Computed values

* Ti2HfO5 (#8), (001) in-plane biaxial strain of +2.4%: r²SCAN density of states N(E) averaged over approximately E_F ± 0.4 eV 0.404 states/eV per atom, strain energy per atom 14.49 meV/atom, mean in-plane stress σ_∥ (positive = tensile) 7.677 GPa
* W3TaS4Se4 (#156), (0001) in-plane biaxial strain of +1.6%: GFN1-xTB (tight binding) density of states N(E) averaged over approximately E_F ± 0.4 eV 0.276 states/eV per atom, strain energy per atom 5.693 meV/atom, mean in-plane stress σ_∥ (positive = tensile) 3.126 GPa
* iron triantimonide skutterudite, ε_[111] = -1.6%, uniaxial: PBE density of states N(E) averaged over approximately E_F ± 0.4 eV 0.734 states/eV per atom, spin polarization P close to the Fermi level -67.88 %, maximum spin magnetic moment on a single atom 1.005 μB, strain energy per atom 1.784 meV/atom, axial stress under uniaxial loading (tensile positive) -1.450 GPa
* CdNi2O4 (#227), alternating spin-up and spin-down (001) planes: WC density of states N(E) averaged over approximately E_F ± 0.4 eV 0.505 states/eV per atom, spin polarization P close to the Fermi level 16.68 %, maximum spin magnetic moment on a single atom 1.043 μB
* Sn4NbS2Se8 (#164), at 6 gigapascals: PBE+D3(BJ) density of states N(E) averaged over approximately E_F ± 0.4 eV 0.202 states/eV per atom
* Fe3CoPd3Ni5 (#25): LDA density of states N(E) averaged over approximately E_F ± 0.4 eV 0.937 states/eV per atom, spin polarization P close to the Fermi level -61.20 %, maximum spin magnetic moment on a single atom 3.057 μB
* Ba2MnCdO4 (P4/mmm), +2.4% biaxial strain in the (001) plane: optB86b-vdW+U density of states N(E) averaged over approximately E_F ± 0.4 eV 0.145 states/eV per atom, maximum spin magnetic moment on a single atom 3.111 μB
* NaVO2 (#12), (100) in-plane biaxial strain of +2.4%: PBEsol density of states N(E) averaged over approximately E_F ± 0.4 eV 0.596 states/eV per atom, maximum spin magnetic moment on a single atom 1.471 μB, strain energy per atom 8.458 meV/atom, mean in-plane stress σ_∥ (positive = tensile) 5.679 GPa [measured: unstrained NaVO2 (C2/m): ordered moment = 0.98 μB (powder, for V)]
* WTi3O8 (Cm), -2.4% biaxial strain in the (001) plane: PBEsol (remark: doubtful: the cell's symmetry or starting geometry may have kept it from a lower structure) density of states N(E) averaged over approximately E_F ± 0.4 eV 0.318 states/eV per atom, strain energy per atom 29.51 meV/atom, mean in-plane stress σ_∥ (positive = tensile) 0.507 GPa
* V2HfMoSe8 (#65): SCAN density of states N(E) averaged over approximately E_F ± 0.4 eV 0.480 states/eV per atom, spin polarization P close to the Fermi level 73.02 %, maximum spin magnetic moment on a single atom 1.750 μB
* Cd3Sn5Se8 (#42): PBE (remark: doubtful) density of states N(E) averaged over approximately E_F ± 0.4 eV 0.207 states/eV per atom
* Ta3SnS6 (#193), (11-20) in-plane biaxial strain of -2%: PBE density of states N(E) averaged over approximately E_F ± 0.4 eV 0.251 states/eV per atom
* Zn2Cd3Sn3O8 (#99), at 4 gigapascals: RPBE+D3 density of states N(E) averaged over approximately E_F ± 0.4 eV 0.208 states/eV per atom
* ordered Zr2Ta0.5Nb0.5MoN4 (#42), (001) in-plane biaxial strain of +2%: PBE density of states N(E) averaged over approximately E_F ± 0.4 eV 0.353 states/eV per atom
* Hf5Si3 (#193): rSCAN density of states N(E) averaged over approximately E_F ± 0.4 eV 0.437 states/eV per atom
* nonacobalt octasulfide (#225), (110) in-plane biaxial strain of -0.75%: r²SCAN density of states N(E) averaged over approximately E_F ± 0.4 eV 0.403 states/eV per atom, strain energy per atom 1.375 meV/atom, mean in-plane stress σ_∥ (positive = tensile) -2.047 GPa
* HfTaNb2N4 (#187), P-6m2 atomic arrangement with 20% mixed pairs: PBE density of states N(E) averaged over approximately E_F ± 0.4 eV 0.276 states/eV per atom, energy per atom referenced to the P-6m2-ordered phase with 40% unlike pairs -0.869 meV/atom
* ZrTa3Si2 (#26): PBE density of states N(E) averaged over approximately E_F ± 0.4 eV 0.589 states/eV per atom
* Pd5NiTe6 (P-3m1): WC density of states N(E) averaged over approximately E_F ± 0.4 eV 0.575 states/eV per atom
* Ga4B2N3P3 (#156): SCAN density of states N(E) averaged over approximately E_F ± 0.4 eV 0.140 states/eV per atom
* Ti3W3Al2C4 (P-3m1), -1.5% biaxial strain in the (10-10) plane: PBE density of states N(E) averaged over approximately E_F ± 0.4 eV 0.346 states/eV per atom, strain energy per atom 7.543 meV/atom, mean in-plane stress σ_∥ (positive = tensile) -6.739 GPa
* FePtNi6 (#63), under biaxial strain of +1.5% in the (010) plane, other dimensions fixed: PBE density of states N(E) averaged over approximately E_F ± 0.4 eV 1.147 states/eV per atom, spin polarization P close to the Fermi level -58.84 %, maximum spin magnetic moment on a single atom 2.892 μB
* NbSi7C8 (#156): GFN1-xTB (tight binding) density of states N(E) averaged over approximately E_F ± 0.4 eV 0.235 states/eV per atom
* W2Re2Se7Te (Pm): PBE+D3(BJ) density of states N(E) averaged over approximately E_F ± 0.4 eV 0.370 states/eV per atom